Relaxed structures from a DFT study of interstitial P in MoO3 (Pnma)

They can include metastable forms and reference structures, such as a clean host or a free molecule. Learned potentials proposed many of the starting structures, and made any amorphous part.

A periodic cell (Mo32O96P, charge +3), relaxed in HSE06 with forces of up to 0.14 eV/Å left:
129
Lattice="0 7.3568 -7.8071 0 -7.3568 -7.8071 -13.7642 0 0" pbc="T T T"
Mo -5.472 0.934 -13.976
O -3.828 0.943 -13.774
O -5.988 -0.904 -13.667
O -7.778 0.933 -13.666
P -13.091 -0.904 -13.631
O -9.941 -0.904 -13.559
O -0.883 -0.905 -13.63
O -12.521 0.555 -13.625
Mo -8.294 -0.904 -13.359
Mo -1.46 2.776 -11.987
O -12.9 -0.905 -11.875
O -5.661 -2.743 -11.775
O -3.097 -0.904 -11.837
O -5.661 0.934 -11.775
O -3.087 2.776 -11.817
O -0.93 -2.732 -11.689
O -8.102 -0.904 -11.655
O -0.93 0.923 -11.689
O -12.824 2.756 -11.696
O -8.098 2.772 -11.652
O -10.684 -2.798 -11.575
O -10.682 0.99 -11.574
Mo -1.498 -0.904 -11.516
Mo -12.309 -2.832 -11.397
Mo -12.307 1.023 -11.399
Mo -5.473 -2.742 -10.071
Mo -5.474 0.933 -10.071
Mo -5.473 4.616 -10.071
O -3.826 -2.712 -9.87
O -3.826 0.903 -9.87
O -3.827 4.64 -9.88
O -5.98 -4.582 -9.764
O -1.206 -4.571 -9.781
O -7.77 -2.744 -9.762
O -5.998 -0.904 -9.766
O -1.302 -0.905 -9.753
O -7.77 0.935 -9.761
O -5.981 2.773 -9.764
O -1.206 2.762 -9.781
O -7.777 4.613 -9.759
O -9.933 -4.575 -9.656
O -12.544 -2.7 -9.671
O -9.934 -0.905 -9.664
O -12.544 0.89 -9.672
O -9.933 2.766 -9.656
O -12.519 4.631 -9.717
Mo -8.286 -4.581 -9.455
Mo -8.287 -0.904 -9.456
Mo -8.286 2.772 -9.455
Mo -1.481 -4.594 -8.076
Mo -1.482 2.786 -8.076
Mo -1.483 6.452 -8.068
Mo -12.289 -6.319 -7.976
Mo -12.287 4.51 -7.974
O -5.661 -6.424 -7.875
O -3.111 -4.605 -7.945
O -5.664 -2.743 -7.873
O -5.664 0.934 -7.873
O -3.111 2.796 -7.946
O -5.661 4.615 -7.875
O -0.921 -6.431 -7.805
O -10.667 -6.344 -7.777
O -0.953 -2.711 -7.8
O -8.102 -0.904 -7.752
O -3.115 -0.904 -7.803
Mo -1.488 -0.904 -7.771
O -0.954 0.902 -7.8
O -10.665 4.536 -7.777
O -0.921 4.622 -7.805
O -3.097 6.453 -7.821
O -12.821 -4.582 -7.733
O -8.1 -4.581 -7.75
O -10.637 -2.72 -7.706
O -12.823 -0.905 -7.7
O -10.636 0.91 -7.708
O -12.818 2.772 -7.736
O -8.1 2.773 -7.75
O -8.095 6.452 -7.747
Mo -12.262 -2.706 -7.597
Mo -12.26 0.897 -7.602
O -12.898 6.453 -7.574
Mo -5.48 -2.748 -6.167
Mo -5.48 0.939 -6.167
Mo -5.472 4.614 -6.169
O -3.833 -2.751 -5.964
O -3.833 0.943 -5.965
O -3.829 4.605 -5.967
O -5.994 -4.585 -5.862
O -1.226 -4.565 -5.894
O -7.774 -2.745 -5.855
O -5.991 -0.904 -5.862
O -1.216 -0.904 -5.867
O -7.774 0.936 -5.855
O -5.994 2.776 -5.862
O -1.226 2.756 -5.895
O -7.778 4.615 -5.859
O -12.49 -2.739 -5.783
O -9.927 -0.904 -5.755
O -12.49 0.93 -5.785
O -12.521 4.993 -5.819
O -9.938 -4.589 -5.747
O -9.938 2.78 -5.748
Mo -8.291 -4.587 -5.55
Mo -8.291 2.778 -5.551
Mo -8.281 -0.904 -5.548
Mo -1.46 2.772 -4.181
Mo -1.476 -0.904 -4.077
O -5.668 -2.744 -3.969
O -3.104 -0.904 -4.001
O -5.668 0.935 -3.969
O -3.087 2.772 -4.011
Mo -12.25 -2.706 -3.917
O -0.926 -2.723 -3.878
O -12.786 -0.904 -3.874
Mo -12.251 0.897 -3.923
O -0.926 0.914 -3.878
O -12.826 2.792 -3.89
O -10.625 -2.716 -3.834
O -8.102 -0.904 -3.841
O -10.625 0.908 -3.835
O -8.098 2.776 -3.845
Mo -5.473 0.932 -2.264
O -3.827 0.908 -2.073
O -5.997 -0.904 -1.959
O -1.275 -0.904 -1.986
O -7.777 0.935 -1.952
O -12.52 0.917 -1.91
O -9.941 -0.904 -1.828
Mo -8.291 -0.904 -1.644

A periodic cell (Mo32O96P, charge -1), relaxed in HSE06 with forces of up to 0.15 eV/Å left:
129
Lattice="0 7.3568 -7.8071 0 -7.3568 -7.8071 -13.7642 0 0" pbc="T T T"
O -5.958 -0.982 -13.662
O -1.216 -0.923 -13.725
O -3.749 0.844 -13.714
O -9.973 -0.891 -13.569
O -12.556 0.922 -13.6
O -7.734 0.948 -13.612
Mo -5.383 0.832 -13.527
Mo -8.327 -0.928 -13.419
Mo -1.412 -0.923 -12.014
Mo -1.418 2.759 -12.016
O -5.684 -2.84 -11.766
O -3.047 -0.932 -11.812
O -3.057 2.759 -11.837
O -0.892 -2.76 -11.71
O -12.864 -0.919 -11.712
O -8.122 -0.908 -11.67
O -5.601 0.913 -11.706
O -0.902 0.919 -11.713
O -12.874 2.759 -11.711
O -8.146 2.759 -11.65
O -10.709 -2.766 -11.595
O -10.714 0.935 -11.604
Mo -12.346 -2.758 -11.408
Mo -12.349 0.922 -11.409
Mo -8.356 -4.598 -9.984
Mo -5.443 -2.67 -10.045
O -3.797 -2.72 -9.89
O -1.212 -4.598 -9.819
O -7.778 -2.775 -9.791
O -5.925 -0.939 -9.779
O -1.209 -0.921 -9.821
Mo -5.399 0.963 -9.844
O -3.754 0.969 -9.822
O -6.049 2.759 -9.773
O -1.218 2.759 -9.824
O -3.754 4.549 -9.822
Mo -5.399 4.555 -9.845
O -12.553 -2.761 -9.699
O -12.555 0.919 -9.699
O -7.81 0.881 -9.704
O -9.991 2.759 -9.7
O -12.555 4.598 -9.699
O -7.811 4.636 -9.704
O -9.966 -4.598 -9.63
O -6.038 -4.598 -9.586
O -9.984 -0.92 -9.649
Mo -8.347 2.758 -9.609
Mo -8.338 -0.915 -9.511
Mo -1.418 -4.598 -8.111
Mo -1.42 -0.918 -8.112
Mo -1.41 2.759 -8.111
Mo -1.42 6.436 -8.112
O -5.635 -6.063 -7.856
O -3.058 -4.598 -7.92
O -5.636 -3.133 -7.856
O -3.057 -0.912 -7.925
O -5.653 0.936 -7.86
O -3.043 2.759 -7.901
O -5.653 4.581 -7.86
O -3.057 6.43 -7.925
O -0.906 -6.437 -7.807
O -12.875 -4.598 -7.809
O -7.761 -4.598 -7.81
P -6.211 -4.598 -7.834
O -0.907 -2.759 -7.807
O -8.108 -0.988 -7.767
O -12.872 -0.923 -7.808
O -0.895 0.919 -7.808
O -12.865 2.759 -7.806
O -8.19 2.76 -7.779
O -0.895 4.599 -7.808
O -12.872 6.44 -7.808
O -8.108 6.505 -7.767
O -10.717 -6.432 -7.696
O -10.717 -2.764 -7.696
O -10.716 0.905 -7.704
O -10.717 4.612 -7.704
Mo -12.351 -6.437 -7.504
Mo -12.351 -2.759 -7.504
Mo -12.351 0.916 -7.504
Mo -12.351 4.601 -7.504
O -5.98 -4.598 -6.105
Mo -5.469 0.95 -6.084
Mo -5.469 4.568 -6.084
O -1.211 -4.598 -5.919
O -3.749 -2.684 -5.907
O -5.958 -0.857 -5.855
O -1.216 -0.916 -5.918
O -7.849 0.888 -5.857
O -3.825 0.959 -5.929
Mo -8.414 2.758 -5.933
O -6.071 2.759 -5.921
O -1.207 2.759 -5.917
O -7.85 4.63 -5.857
O -3.825 4.558 -5.929
O -9.93 -4.598 -5.85
O -12.556 -2.762 -5.793
O -7.734 -2.787 -5.804
O -9.973 -0.948 -5.761
O -12.549 0.916 -5.793
O -10.057 2.759 -5.839
O -12.549 4.602 -5.793
Mo -5.383 -2.672 -5.72
Mo -8.304 -4.598 -5.585
Mo -8.328 -0.911 -5.612
Mo -1.412 -0.917 -4.207
Mo -1.411 2.759 -4.208
O -3.047 -0.908 -4.005
O -5.684 1.001 -3.959
O -3.046 2.759 -4.008
O -5.601 -2.752 -3.899
O -0.902 -2.758 -3.906
O -12.864 -0.92 -3.905
O -8.122 -0.932 -3.862
O -0.892 0.921 -3.903
O -12.864 2.759 -3.904
O -8.232 2.76 -3.927
O -10.714 -2.775 -3.797
O -10.708 0.927 -3.788
Mo -12.349 -2.761 -3.602
Mo -12.346 0.919 -3.601
Mo -5.443 0.831 -2.238
O -3.797 0.881 -2.083
O -5.925 -0.901 -1.972
O -1.209 -0.918 -2.014
O -7.778 0.936 -1.984
O -12.553 0.922 -1.891
O -9.984 -0.919 -1.842
Mo -8.338 -0.923 -1.704

A periodic cell (Mo32O96P, charge -3), relaxed in HSE06 with forces of up to 0.17 eV/Å left:
129
Lattice="0 7.3568 -7.8071 0 -7.3568 -7.8071 -13.7642 0 0" pbc="T T T"
O -5.965 -0.979 -13.659
O -1.236 -0.926 -13.711
O -3.759 0.846 -13.704
O -9.976 -0.89 -13.58
O -12.537 0.922 -13.614
O -7.746 0.948 -13.614
Mo -5.386 0.832 -13.518
Mo -8.334 -0.928 -13.43
Mo -1.423 -0.922 -11.918
Mo -1.425 2.759 -11.939
O -5.693 -2.839 -11.766
O -0.843 -2.762 -11.759
O -3.07 -0.928 -11.791
O -0.854 0.921 -11.771
O -3.075 2.759 -11.824
O -12.829 -0.919 -11.714
O -8.125 -0.911 -11.676
O -5.614 0.918 -11.698
O -12.843 2.759 -11.717
O -8.15 2.759 -11.656
O -10.706 -2.768 -11.621
O -10.712 0.939 -11.632
Mo -12.351 -2.758 -11.42
Mo -12.356 0.922 -11.422
Mo -8.36 -4.598 -9.995
Mo -5.443 -2.669 -10.041
O -3.805 -2.716 -9.884
O -1.229 -4.598 -9.806
O -7.785 -2.779 -9.793
O -5.933 -0.937 -9.779
O -1.23 -0.917 -9.807
Mo -5.4 0.962 -9.832
O -3.762 0.972 -9.814
O -6.054 2.759 -9.764
O -1.237 2.759 -9.817
O -3.762 4.546 -9.814
Mo -5.4 4.556 -9.832
O -12.532 -2.76 -9.711
O -9.986 -0.921 -9.661
O -12.535 0.92 -9.713
O -7.825 0.882 -9.709
O -9.998 2.759 -9.71
O -12.535 4.597 -9.713
O -7.826 4.636 -9.709
O -9.967 -4.598 -9.644
O -6.039 -4.598 -9.582
Mo -8.357 2.759 -9.627
Mo -8.345 -0.915 -9.521
Mo -1.43 -4.598 -8.025
Mo -1.431 -0.919 -8.016
Mo -1.414 2.759 -8.036
Mo -1.431 6.437 -8.016
O -0.859 -6.436 -7.861
O -5.646 -6.066 -7.853
O -3.082 -4.598 -7.905
O -5.646 -3.13 -7.853
O -0.859 -2.759 -7.861
O -3.079 -0.914 -7.903
O -5.666 0.932 -7.854
O -0.846 0.923 -7.861
O -3.058 2.759 -7.883
O -5.666 4.585 -7.854
O -0.846 4.595 -7.861
O -3.079 6.432 -7.903
O -12.841 -4.598 -7.813
O -7.765 -4.598 -7.81
P -6.213 -4.598 -7.832
O -8.11 -0.988 -7.772
O -12.838 -0.922 -7.81
O -12.833 2.759 -7.809
O -8.191 2.759 -7.79
O -12.838 6.439 -7.81
O -8.111 6.506 -7.772
O -10.715 -6.43 -7.723
O -10.715 -2.765 -7.723
O -10.715 0.908 -7.731
O -10.715 4.61 -7.731
Mo -12.357 -6.436 -7.517
Mo -12.357 -2.76 -7.517
Mo -12.357 0.916 -7.516
Mo -12.357 4.602 -7.516
O -5.986 -4.598 -6.104
Mo -5.468 0.949 -6.073
Mo -5.468 4.568 -6.073
O -9.936 -4.598 -5.861
O -1.232 -4.598 -5.917
O -3.759 -2.685 -5.897
O -5.965 -0.86 -5.851
O -1.236 -0.913 -5.904
O -7.861 0.89 -5.863
O -3.831 0.958 -5.923
O -10.057 2.759 -5.851
Mo -8.418 2.759 -5.949
O -6.075 2.759 -5.923
O -1.224 2.759 -5.9
O -7.861 4.627 -5.863
O -3.831 4.56 -5.923
O -12.536 -2.762 -5.807
O -7.746 -2.787 -5.807
O -9.975 -0.949 -5.773
O -12.528 0.917 -5.805
O -12.528 4.601 -5.805
Mo -5.386 -2.671 -5.711
Mo -8.314 -4.598 -5.595
Mo -8.334 -0.911 -5.623
Mo -1.423 -0.917 -4.111
Mo -1.418 2.759 -4.123
O -0.854 -2.76 -3.963
O -3.07 -0.911 -3.984
O -0.843 0.923 -3.951
O -5.693 1 -3.959
O -3.065 2.759 -3.986
O -5.615 -2.757 -3.891
O -12.829 -0.921 -3.907
O -8.125 -0.928 -3.869
O -12.829 2.759 -3.905
O -8.228 2.759 -3.937
O -10.712 -2.778 -3.825
O -10.706 0.928 -3.814
Mo -12.356 -2.761 -3.615
Mo -12.351 0.919 -3.612
Mo -5.443 0.83 -2.234
O -3.805 0.877 -2.077
O -5.933 -0.902 -1.971
O -1.23 -0.922 -2
O -7.785 0.94 -1.985
O -9.986 -0.918 -1.854
O -12.532 0.921 -1.904
Mo -8.345 -0.924 -1.714

A periodic cell (Mo32O96P, charge +4, net moment 1 μB), relaxed in HSE06 with forces of up to 0.17 eV/Å left:
129
Lattice="0 7.3568 -7.8071 0 -7.3568 -7.8071 -13.7642 0 0" pbc="T T T"
Mo -5.523 0.942 -13.959
O -3.888 0.93 -13.845
O -6.2 -0.9 -13.656
O -1.184 -0.881 -13.693
O -12.523 0.878 -13.568
O -8.013 0.866 -13.629
O -10.177 -1.229 -13.295
Mo -8.276 -0.931 -13.342
P -11.391 -1.963 -12.615
Mo -1.524 -0.892 -11.994
O -3.158 -0.753 -11.906
Mo -1.437 2.72 -11.941
O -5.732 -2.731 -11.767
O -12.252 -0.983 -11.796
O -5.715 0.913 -11.778
O -3.07 2.661 -11.755
O -10.834 -3.032 -11.702
O -1.156 -2.708 -11.69
O -8.116 -0.938 -11.677
O -0.793 0.886 -11.677
Mo -12.189 0.99 -11.654
O -10.559 1.13 -11.674
O -12.786 2.796 -11.714
O -8.151 2.769 -11.608
Mo -11.741 -4.307 -10.414
Mo -5.486 -2.729 -10.065
Mo -5.493 0.947 -10.062
Mo -5.493 4.616 -10.063
O -3.848 -2.753 -9.913
O -3.861 0.926 -9.87
O -3.857 4.629 -9.896
O -6.107 -4.588 -9.759
O -1.212 -4.566 -9.782
O -1.243 -0.906 -9.822
O -12.494 0.93 -9.811
O -6.022 2.778 -9.763
O -1.161 2.778 -9.762
O -9.968 -4.468 -9.673
O -7.778 -2.76 -9.727
O -9.898 -0.964 -9.718
O -6.036 -0.911 -9.745
O -7.807 0.914 -9.733
O -12.597 4.571 -9.684
O -7.867 4.623 -9.726
O -9.957 2.727 -9.57
O -12.431 -3.047 -9.524
Mo -8.204 -4.578 -9.442
Mo -8.28 -0.899 -9.376
Mo -8.313 2.769 -9.418
Mo -1.434 -4.569 -8.067
Mo -1.443 -0.889 -8.108
Mo -1.435 2.797 -8.055
Mo -1.419 6.466 -8.069
Mo -12.307 0.913 -8.005
O -5.786 -6.433 -7.853
O -3.069 -4.58 -7.91
O -5.679 -2.775 -7.862
O -12.883 -0.929 -7.895
O -3.077 -0.906 -7.913
O -5.696 0.933 -7.871
O -3.073 2.827 -7.938
Mo -12.275 4.619 -7.854
O -5.706 4.627 -7.861
O -10.639 4.655 -7.902
O -3.051 6.445 -7.884
O -12.769 6.532 -7.918
O -0.853 -6.401 -7.802
O -8.147 -4.589 -7.756
O -0.895 -2.725 -7.762
O -10.683 0.834 -7.814
O -0.885 0.946 -7.819
O -12.726 2.769 -7.771
O -0.833 4.634 -7.77
O -8.192 -0.921 -7.674
O -8.056 2.767 -7.724
O -8.324 6.456 -7.711
O -10.673 -6.403 -7.626
O -10.759 -2.68 -7.554
Mo -12.316 -6.398 -7.524
O -12.876 -4.516 -7.458
Mo -12.394 -2.69 -7.357
Mo -5.46 0.92 -6.167
Mo -5.517 4.591 -6.154
Mo -5.484 -2.747 -6.149
O -12.593 0.758 -5.993
O -3.823 0.94 -6.012
O -3.886 4.665 -5.95
O -6.094 -4.612 -5.851
O -3.853 -2.802 -5.949
O -5.982 -0.916 -5.862
O -9.938 2.722 -5.871
O -1.237 2.781 -5.888
O -7.848 4.629 -5.859
O -12.297 4.822 -5.888
O -1.261 -4.604 -5.843
O -7.825 -2.735 -5.819
O -1.242 -0.903 -5.843
O -7.787 0.917 -5.837
O -6.013 2.775 -5.847
O -9.959 -4.491 -5.747
O -12.582 -2.54 -5.619
O -9.978 -0.835 -5.591
Mo -8.317 2.731 -5.567
Mo -8.327 -4.535 -5.496
Mo -8.33 -0.89 -5.486
Mo -12.557 0.819 -4.295
Mo -1.484 2.848 -4.174
Mo -1.508 -0.958 -4.141
O -5.717 -2.749 -3.962
O -3.144 -0.891 -4.009
O -5.668 0.927 -3.958
O -12.961 2.748 -3.973
O -3.111 2.665 -4.002
O -0.955 -2.76 -3.851
O -0.807 0.925 -3.9
O -10.973 1.274 -3.861
O -8.197 2.776 -3.851
O -8.058 -0.89 -3.794
Mo -12.292 -2.769 -3.681
O -10.656 -2.792 -3.715
O -12.81 -0.88 -3.709
Mo -5.499 0.902 -2.249
O -1.24 -0.882 -1.983
O -3.872 0.93 -2.015
O -6.052 -0.905 -1.926
O -9.986 -0.814 -1.949
O -7.841 0.966 -1.93
O -12.318 1.612 -1.729
Mo -8.371 -0.913 -1.634

A periodic cell (Mo32O96P, charge +3), relaxed in DD-RSH-CAM with forces of up to 0.20 eV/Å left:
129
Lattice="0 7.3568 -7.8071 0 -7.3568 -7.8071 -13.7642 0 0" pbc="T T T"
Mo -5.502 0.934 -13.997
O -3.878 0.942 -13.776
O -6.009 -0.904 -13.684
P -13.09 -0.904 -13.638
O -9.894 -0.904 -13.557
O -0.865 -0.904 -13.618
O -12.524 0.536 -13.626
O -7.757 0.933 -13.65
Mo -8.266 -0.904 -13.339
Mo -1.431 2.777 -11.995
O -12.898 -0.907 -11.875
O -5.672 -2.744 -11.778
O -3.046 -0.904 -11.833
O -5.672 0.935 -11.778
O -3.039 2.772 -11.814
O -0.908 -2.728 -11.683
O -8.093 -0.904 -11.653
O -0.908 0.919 -11.681
O -12.843 2.752 -11.683
O -10.735 -2.8 -11.578
O -10.729 0.99 -11.576
O -8.088 2.773 -11.65
Mo -1.465 -0.904 -11.516
Mo -12.339 -2.831 -11.38
Mo -12.334 1.02 -11.385
Mo -5.503 -2.742 -10.091
Mo -5.503 0.933 -10.091
Mo -5.502 4.615 -10.091
O -3.875 -2.708 -9.873
O -3.875 0.9 -9.873
O -3.874 4.638 -9.882
O -6 -4.582 -9.78
O -1.201 -4.571 -9.77
O -6.019 -0.904 -9.783
O -1.28 -0.905 -9.753
O -6.001 2.773 -9.78
O -1.198 2.763 -9.77
O -9.886 -4.573 -9.654
O -12.552 -2.699 -9.669
O -7.75 -2.745 -9.745
O -9.886 -0.906 -9.661
O -12.55 0.886 -9.671
O -7.751 0.935 -9.745
O -9.886 2.765 -9.654
O -12.532 4.644 -9.706
O -7.758 4.612 -9.743
Mo -8.259 -4.581 -9.435
Mo -8.26 -0.905 -9.436
Mo -8.259 2.772 -9.435
Mo -1.455 -4.594 -8.082
Mo -1.454 2.786 -8.082
Mo -1.458 6.452 -8.092
Mo -12.315 -6.317 -7.983
Mo -12.311 4.509 -7.975
O -5.671 -6.423 -7.878
O -3.066 -4.598 -7.936
O -5.675 -2.742 -7.875
O -5.675 0.933 -7.875
O -3.065 2.791 -7.939
O -5.671 4.614 -7.879
O -0.905 -6.434 -7.817
O -10.711 -6.342 -7.785
O -0.934 -2.707 -7.798
O -3.071 -0.903 -7.806
Mo -1.463 -0.904 -7.791
O -0.934 0.899 -7.8
O -10.706 4.535 -7.784
O -0.903 4.625 -7.816
O -3.05 6.451 -7.822
O -12.841 -4.581 -7.739
O -8.092 -4.581 -7.748
O -10.686 -2.718 -7.697
O -12.83 -0.907 -7.694
O -8.095 -0.905 -7.749
O -10.681 0.907 -7.703
O -12.832 2.772 -7.743
O -8.092 2.772 -7.748
O -8.086 6.452 -7.745
Mo -12.292 -2.708 -7.572
Mo -12.287 0.899 -7.588
O -12.911 6.455 -7.564
Mo -5.508 -2.747 -6.187
Mo -5.509 0.938 -6.187
Mo -5.502 4.614 -6.19
O -3.881 -2.747 -5.968
O -3.881 0.939 -5.968
O -3.878 4.605 -5.969
O -6.015 -4.584 -5.879
O -1.212 -4.579 -5.884
O -6.012 -0.904 -5.877
O -1.204 -0.904 -5.878
O -6.015 2.775 -5.879
O -1.212 2.769 -5.887
O -12.506 -2.74 -5.779
O -7.756 -2.744 -5.84
O -12.504 0.93 -5.787
O -7.756 0.935 -5.84
O -7.757 4.614 -5.843
O -12.526 5.013 -5.826
O -9.89 -4.587 -5.744
O -9.883 -0.904 -5.749
O -9.89 2.778 -5.745
Mo -8.264 -4.586 -5.53
Mo -8.256 -0.904 -5.527
Mo -8.263 2.777 -5.53
Mo -1.43 2.771 -4.19
Mo -1.451 -0.905 -4.106
O -5.679 -2.744 -3.971
O -3.059 -0.905 -4.01
O -5.678 0.935 -3.971
O -3.038 2.776 -4.007
Mo -12.279 -2.707 -3.907
O -0.914 -2.721 -3.891
O -12.804 -0.903 -3.883
Mo -12.281 0.899 -3.925
O -0.914 0.913 -3.892
O -12.85 2.795 -3.882
O -10.672 -2.716 -3.829
O -8.093 -0.904 -3.839
O -10.675 0.909 -3.834
O -8.089 2.775 -3.843
Mo -5.501 0.932 -2.284
O -3.874 0.909 -2.075
O -6.017 -0.904 -1.975
O -1.272 -0.904 -1.994
O -12.533 0.906 -1.901
O -7.757 0.936 -1.936
O -9.892 -0.903 -1.829
Mo -8.261 -0.904 -1.624

A periodic cell (Mo32O96P, charge +3), relaxed in DD-RSH-CAM with forces of up to 0.13 eV/Å left:
129
Lattice="0 7.3568 -7.8071 0 -7.3568 -7.8071 -13.7642 0 0" pbc="T T T"
Mo -5.502 0.935 -13.997
O -3.878 0.943 -13.778
O -6.009 -0.904 -13.684
P -13.092 -0.902 -13.62
O -9.891 -0.904 -13.553
O -0.865 -0.903 -13.615
O -12.521 0.534 -13.615
O -7.758 0.934 -13.647
Mo -8.263 -0.904 -13.337
Mo -1.432 2.776 -12.003
O -12.905 -0.905 -11.867
O -5.672 -2.744 -11.778
O -3.06 -0.904 -11.84
O -5.673 0.935 -11.778
O -3.04 2.772 -11.817
O -0.915 -2.727 -11.691
O -8.091 -0.904 -11.651
O -0.915 0.918 -11.689
O -12.854 2.746 -11.717
O -10.735 -2.809 -11.58
O -10.733 1.001 -11.579
O -8.092 2.774 -11.648
Mo -1.48 -0.904 -11.519
Mo -12.342 -2.839 -11.388
Mo -12.34 1.03 -11.388
Mo -5.503 -2.743 -10.091
Mo -5.503 0.934 -10.091
Mo -5.5 4.616 -10.091
O -3.875 -2.711 -9.875
O -3.875 0.902 -9.875
O -3.873 4.638 -9.883
O -6.001 -4.583 -9.78
O -1.201 -4.573 -9.773
O -6.018 -0.904 -9.783
O -1.302 -0.905 -9.76
O -6.002 2.774 -9.78
O -1.198 2.764 -9.771
O -12.561 -2.71 -9.683
O -7.75 -2.745 -9.744
O -9.885 -0.904 -9.662
O -12.559 0.899 -9.679
O -7.75 0.936 -9.745
O -7.759 4.613 -9.741
O -12.515 4.663 -9.672
O -9.885 -4.576 -9.646
O -9.886 2.767 -9.646
Mo -8.257 -4.582 -9.433
Mo -8.259 -0.904 -9.436
Mo -8.257 2.773 -9.433
Mo -1.457 -4.594 -8.086
Mo -1.457 2.786 -8.085
Mo -1.451 6.452 -8.087
Mo -12.308 -6.318 -7.963
Mo -12.303 4.51 -7.955
O -5.67 -6.423 -7.878
O -3.068 -4.602 -7.941
O -5.673 -2.742 -7.874
O -5.674 0.933 -7.874
O -3.068 2.793 -7.943
O -5.671 4.614 -7.878
O -0.896 -6.43 -7.811
O -10.705 -6.34 -7.761
O -0.939 -2.705 -7.804
O -12.839 -0.905 -7.781
O -3.082 -0.903 -7.809
Mo -1.474 -0.904 -7.793
O -0.939 0.896 -7.804
O -10.701 4.53 -7.759
O -0.896 4.622 -7.809
O -3.045 6.452 -7.818
O -12.841 -4.566 -7.75
O -8.087 -4.582 -7.746
O -10.688 -2.721 -7.72
O -8.095 -0.904 -7.749
O -10.684 0.912 -7.724
O -12.835 2.757 -7.748
O -8.087 2.773 -7.746
O -8.084 6.452 -7.742
Mo -12.293 -2.705 -7.564
Mo -12.29 0.895 -7.573
O -12.904 6.454 -7.554
Mo -5.507 -2.746 -6.186
Mo -5.507 0.937 -6.186
Mo -5.502 4.613 -6.19
O -3.88 -2.743 -5.967
O -3.88 0.934 -5.967
O -3.878 4.604 -5.971
O -6.015 -4.583 -5.878
O -1.217 -4.577 -5.894
O -6.016 -0.904 -5.876
O -1.198 -0.905 -5.888
O -6.015 2.774 -5.878
O -1.217 2.768 -5.897
O -12.503 -2.721 -5.818
O -7.755 -2.743 -5.838
O -9.886 -0.905 -5.753
O -12.5 0.909 -5.826
O -7.755 0.934 -5.838
O -7.758 4.614 -5.84
O -12.521 5.018 -5.815
O -9.889 -4.576 -5.746
O -9.889 2.767 -5.747
Mo -8.262 -4.584 -5.528
Mo -8.259 -0.905 -5.526
Mo -8.262 2.775 -5.528
Mo -1.432 2.771 -4.198
Mo -1.421 -0.905 -4.109
O -5.678 -2.744 -3.971
O -3.03 -0.905 -3.999
O -5.678 0.935 -3.971
O -3.04 2.776 -4.012
Mo -12.265 -2.705 -3.871
O -0.913 -2.732 -3.892
O -12.867 -0.906 -3.878
Mo -12.263 0.897 -3.885
O -0.912 0.923 -3.894
O -12.857 2.802 -3.919
O -10.659 -2.726 -3.815
O -8.099 -0.905 -3.838
O -10.658 0.916 -3.818
O -8.091 2.774 -3.841
Mo -5.499 0.932 -2.284
O -3.873 0.91 -2.075
O -6.018 -0.904 -1.973
O -1.267 -0.904 -1.983
O -12.517 0.887 -1.868
O -7.758 0.934 -1.934
O -9.893 -0.905 -1.819
Mo -8.262 -0.904 -1.621
